First-principles data

We ran HSE06 on CaAu (Cmcm) (remark: without LO-TO splitting) and found that its maximum zone-center phonon frequency (no LO-TO splitting) is 182 cm^-1. When NiCu (Pm-3m) is calculated with PBEsol (remark: without LO-TO splitting), the maximum zone-center phonon frequency (no LO-TO splitting) is 274 cm^-1. We ran HSE12s on CaIrGe2 (R-3m) (remark: without LO-TO splitting) and found that its maximum zone-center phonon frequency (no LO-TO splitting) is 221 cm^-1. When TiPt2S2Se4 (P3m1) (-0.5% (0001) biaxial strain) is calculated with r2SCAN+D3(BJ) (remark: without LO-TO splitting), the maximum zone-center phonon frequency (no LO-TO splitting) is 337 cm^-1. When Y2ZnAl (Amm2) is calculated with HSE06 (remark: without LO-TO splitting), the maximum zone-center phonon frequency (no LO-TO splitting) is 273 cm^-1. When TiAs (P-6m2) (-2% (0001) biaxial strain) is calculated with r2SCAN (remark: without LO-TO splitting), the maximum zone-center phonon frequency (no LO-TO splitting) is 267 cm^-1. We ran r2SCAN on CsN3 (R-3m) (remark: without LO-TO splitting) and found that its maximum zone-center phonon frequency (no LO-TO splitting) is 2185 cm^-1. As measured, CsN3 (I4/mcm) has a highest zone-centre phonon of 2022 cm⁻¹ (azide antisymmetric stretch (nu3), infrared active). We ran PET-OMAD-S (machine-learned potential) on Sc2ZnAl (P4/mmm) (+1% (110) biaxial strain) (remark: without LO-TO splitting) and found that its maximum zone-center phonon frequency (no LO-TO splitting) is 271 cm^-1. We ran HSE06 on Lu2CrAuC (P4/mmm) (at 4 GPa) (remark: without LO-TO splitting) and found that its maximum zone-center phonon frequency (no LO-TO splitting) is 724 cm^-1. We ran LDA on AlPGeS (P3m1) (at the lattice parameters of AlPSiS) (remark: without LO-TO splitting) and found that its maximum zone-center phonon frequency (no LO-TO splitting) is 462 cm^-1. When ordered ZnS0.5Se0.5 (P-4m2) (at 3 GPa) is calculated with LDA (remark: without LO-TO splitting), the maximum zone-center phonon frequency (no LO-TO splitting) is 339 cm^-1. When MgLaAgP2 (P3m1) is calculated with LDA (remark: without LO-TO splitting), the maximum zone-center phonon frequency (no LO-TO splitting) is 323 cm^-1. We ran MACE-MPA-0 (machine-learned potential) on B20 PtAl (P2_13) (+2.4% [111] uniaxial strain) (remark: without LO-TO splitting) and found that its maximum zone-center phonon frequency (no LO-TO splitting) is 300 cm^-1. When ZnTiO3 (Cmc2_1) (-1.5% [010] uniaxial strain) is calculated with r2SCAN (remark: without LO-TO splitting), the maximum zone-center phonon frequency (no LO-TO splitting) is 778 cm^-1. When Rb2HOBr (P2_1/m) is calculated with PBEsol (remark: without LO-TO splitting), the maximum zone-center phonon frequency (no LO-TO splitting) is 3640 cm^-1. We ran r2SCAN on MgHgO2 (P63/mmc) (remark: without LO-TO splitting) and found that its maximum zone-center phonon frequency (no LO-TO splitting) is 749 cm^-1. We ran HSE06 on IrPdCuAl (F-43m) (+1% uniaxial deformation along [110], cell otherwise fixed) (remark: without LO-TO splitting) and found that its maximum zone-center phonon frequency (no LO-TO splitting) is 292 cm^-1. We ran LDA on Ta3Cu (Cmmm) (remark: without LO-TO splitting) and found that its maximum zone-center phonon frequency (no LO-TO splitting) is 219 cm^-1. We ran PET-OMat-S (machine-learned potential) on Mg3Cd2ZnTe6 (P-4m2) (remark: without LO-TO splitting) and found that its maximum zone-center phonon frequency (no LO-TO splitting) is 276 cm^-1. We ran PBEsol on ordered Cd0.5Zn0.5Se0.5Te0.5 (P3m1) (-3% (0001) biaxial strain) (remark: without LO-TO splitting) and found that its maximum zone-center phonon frequency (no LO-TO splitting) is 227 cm^-1. We ran PBEsol on ordered Cd0.75Mg0.25S0.75Se0.25 (P3m1) (remark: without LO-TO splitting) and found that its maximum zone-center phonon frequency (no LO-TO splitting) is 349 cm^-1. When In4HgSeTe2 (P2/m) (at 4 GPa) is calculated with PET-MAD-S 1.6 (machine-learned potential) (remark: without LO-TO splitting), the maximum zone-center phonon frequency (no LO-TO splitting) is 149 cm^-1. When Ti4NO (P2/m) is calculated with PBEsol (remark: without LO-TO splitting), the maximum zone-center phonon frequency (no LO-TO splitting) is 593 cm^-1. When D022 TaAl3 (I4/mmm) (under +2.25% shear between [100] and [001]) is calculated with PET-OMAD-S (machine-learned potential) (remark: without LO-TO splitting), the maximum zone-center phonon frequency (no LO-TO splitting) is 345 cm^-1. We ran MACE-MPA-0 (machine-learned potential) on NbCo4Al (F-43m) (remark: without LO-TO splitting) and found that its maximum zone-center phonon frequency (no LO-TO splitting) is 339 cm^-1. We ran r2SCAN on Pd2Tl3 (P-3m1) (remark: without LO-TO splitting) and found that its maximum zone-center phonon frequency (no LO-TO splitting) is 142 cm^-1. When Pb3SnS2Se2 (Cmmm) is calculated with PET-MAD-S 1.6 (machine-learned potential) (remark: without LO-TO splitting), the maximum zone-center phonon frequency (no LO-TO splitting) is 215 cm^-1. We ran PBEsol on Y2Ru3Cu (R-3m) (remark: without LO-TO splitting) and found that its maximum zone-center phonon frequency (no LO-TO splitting) is 272 cm^-1. When 3C-SiC (F-43m) (+3% (111) biaxial strain) is calculated with r2SCAN (remark: without LO-TO splitting), the maximum zone-center phonon frequency (no LO-TO splitting) is 785 cm^-1. Measurements on unstrained SiC (3C (zinc blende), F-43m) find a highest zone-centre phonon of 797.5 cm⁻¹ (292 K, FTIR reflectance). We ran SevenNet-l3i5 (machine-learned potential) on Sr2NiSi3 (Pmm2) (remark: without LO-TO splitting) and found that its maximum zone-center phonon frequency (no LO-TO splitting) is 360 cm^-1. We ran PBEsol on Ga2AlB2N5 (R3m) (remark: without LO-TO splitting) and found that its maximum zone-center phonon frequency (no LO-TO splitting) is 1165 cm^-1. We ran PET-OMAD-S (machine-learned potential) on Zr3PdPt2Zn3In3 (Imm2) (at 10 GPa) (remark: without LO-TO splitting) and found that its maximum zone-center phonon frequency (no LO-TO splitting) is 232 cm^-1.